HSE06 run on A15 Mo3Ge, W substitutional on Mo (W_Mo), x_W = 16.7% finished: electronic DOS in a window of about ±0.4 eV centered on the Fermi energy = 0.394 states/eV per atom
HSE06 run on tetragonal YNbO4 [I41/a], Sb substituting for Y, 1 in 8 finished: cell length a = 5.193 angstrom, lattice parameter c = 10.99 angstrom, volume change per atom = 0.345 %
HSE06 run on Fe5Co2Pt2Ni [P4mm], (110) surface, 7.6 Å film finished: electron work function = 4.7 eV
r²SCAN run on rhombohedral Sn3TeSe8 [R-3m], ultrathin sheet, 2-layer finished: theoretical lowest direct band-gap energy E_dir = 1.078 eV
r²SCAN run on rhombohedral Ag3AsO4 [R3c] finished: volume per atom = 14 Å³ per atom [experimental value: Ag3AsO4 (P-43n): volume 14.31 Å³/atom (diffraction)]
PBEsol run on orthorhombic Ga3NiMg2(0 1 0) surface [Cmcm], thickness t = 8.5 Å finished: electron work function = 3.9 eV
TASK run on tetragonal Fe4Mo [I4/mmm] (remark: doubtful) finished: theoretical E_gap = 0.0 eV
HSE06 run on cubic Fe4MoHf [F-43m], neutral Mo on the Hf site (Mo_Hf), relative to the pure elements, supercell of 24 atoms (remark: doubtful: it includes the strain energy of another functional's geometry) finished: energy of formation = 0.2 eV